DFT results

We ran AM05 on orthorhombic vanadium tin oxide VSnO4 [Cmmm] (shear strain of +2.4% between the [100] and [001] directions) and found that its calculated band gap is 0.00 eV.
We ran HSE06@PBE on HfO2 [P42/nmc] (-3% biaxial strain in the (001) plane) and found that its calculated band gap is 6.39 eV. In the lab, unstrained HfO2 (amorphous) shows a band gap of 5.7 eV (electron energy loss spectroscopy).
When tetragonal titanium vanadium oxide TiVO4 [I-4m2] (F222 starting geometry) is calculated with DFT-PBE, the calculated band gap is 0.00 eV.
When TlGaTe2 [I4/mcm] is calculated with HSE06@PBE, the calculated band gap is 0.92 eV. Experiment gives it a band gap of 0.84 eV (thermal gap from electrical transport).
We ran DFT-PBEsol on a sheet of WCSe (+0.75% biaxial strain in its plane) and found that its calculated band gap is 0.00 eV.
When trigonal titanium niobium molybdenum nitride Ti2NbMoN4 [P3m1] (+1% axial strain in the [1-100] direction) is calculated with TPSS, the calculated band gap is 0.00 eV.
We ran DFT-PBE on tetragonal barium calcium titanium oxide BaCaTi2O6 [P4mm] and found that its calculated band gap is 1.63 eV.
When trigonal GeSi3 [P3m1] (biaxially strained by -2.4% in the (0001) plane) is calculated with RPBE (remark: doubtful: the gap is so narrow that the bands may be crossed or inverted), the calculated band gap is 0.11 eV.
We ran DFT-PBEsol on orthorhombic lead hafnium zirconium oxide Pb3HfZr2O9 [Cmmm] and found that its calculated band gap is 2.37 eV.
We ran DFT-PBE on tetragonal strontium hafnium titanium oxide Sr3HfTiO7 [I4mm] and found that its calculated band gap is 1.80 eV.
We ran DFT-PBE on orthorhombic Ru-Ir compound Ru3Ir [Imm2] (biaxially strained by +1.6% in the (100) plane) and found that its calculated band gap is 0.00 eV.
We ran DFT (LDA) on orthorhombic BO4V [Cmmm] and found that its calculated band gap is 0.00 eV.